DFT results

compound, space group, observed, theory, remark, ΔHf [eV per atom]
orthorhombic PtPd3Ge2Si2, "Amm2, No. 38", -, PBEsol, doubtful: it includes the strain energy of another functional's geometry, -0.51
orthorhombic ZrTi2NbSi8, "Pmm2, No. 25", -, PBEsol, -, -0.64
cubic NaPb2O6I, "Fm-3m, No. 225", -, PBE, -, -0.95
rhombohedral Ga3ScO6, "R3, No. 146", -, PBE, -, -2.20
tetragonal La2Ag2Hf3O10, "I4/mmm, No. 139", -, rVV10, doubtful: it includes the strain energy of another functional's geometry, -2.99
PdCo5, P-6m2, -, LDA, -, 0.08
tetragonal ordered Hf0.4Ti0.6N, "I4/mmm, No. 139", -, PBE, doubtful: it includes the strain energy of another functional's geometry, -1.71
tetragonal ordered Hf0.5Zr0.5SiO4, "I-4m2, No. 119", -, PBE, -, -3.18
monoclinic ordered W0.25Mo0.75, "P2/m, No. 10", -, PET-MAD-S 1.6 (machine-learned potential), -, 0.00
La2Cu9Mn3P7, Pm, -, PBE, -, -0.47
α-V2O5, Pmmn, formation enthalpy -373 kcal/mol (298 K), PBE+D3(BJ), -, -2.25
monoclinic ordered Mg0.5Zn0.5S0.25Te0.75, "Pm, No. 6", -, PBE, doubtful: it includes the strain energy of another functional's geometry, -0.66
orthorhombic MnFe2Ni9, "Cmmm, No. 65", -, PBE, -, -0.10
TiMn2 Laves phase, -, "formation enthalpy -86.75 kJ/mol (298 K, drop calorimetry)", RPBE, -, -0.23
tetragonal ordered Na0.5Li0.5Cl0.5I0.5, "P4/mmm, No. 123", -, revPBE, -, -1.58
orthorhombic GeHfO4, "Cmmm, No. 65", -, r²SCAN, -, -2.80
β-GaAlO3, "C2/m, No. 12", -, r²SCAN, doubtful: it includes the strain energy of another functional's geometry, -2.73
orthorhombic ZrVCo, "Amm2, No. 38", -, PBE, -, -0.24
cubic LiSrZrNbO6, "F-43m, No. 216", -, optB88-vdW, -, -3.22
In2Ga2SeTe3, Fmm2, -, PET-OMat-S (machine-learned potential), -, -0.35
BaAg2Se2, I4/mmm, -, PBE+D3, -, -0.90
monoclinic MnBiS3, "C2/m, No. 12", -, rev-vdW-DF2, -, -0.47
WC-type tungsten mononitride, -, "formation enthalpy -24.5 kJ/mol (δ, WC-type, 298 K)", PBE, -, -0.27
tetragonal SRO, "P4/mbm, No. 127", -, PBE, -, -1.91
orthorhombic titanium orthosilicate, "F222, No. 22", -, PBE, -, -2.91
Ru3Nb3CN5, P4mm, -, AM05, doubtful: it includes the strain energy of another functional's geometry, -0.40
Ga2TeSe, P63mc, -, rev-vdW-DF2, -, -0.42
cubic barium titanate, -, BaTiO3 (P4mm): formation enthalpy -1659.8 kJ/mol (298 K), SCAN, -, -3.44
hexagonal HoFe2Al2Ge, "P6/mmm, No. 191", -, PBE, -, -0.36
tetragonal Zn3Ge2, "P4/mbm, No. 127", -, PBE, -, 0.23
NbTaMo2, Fm-3m, -, PBEsol, -, -0.16
monoclinic LiPSe2, "Cc, No. 9", -, PBE, -, -0.52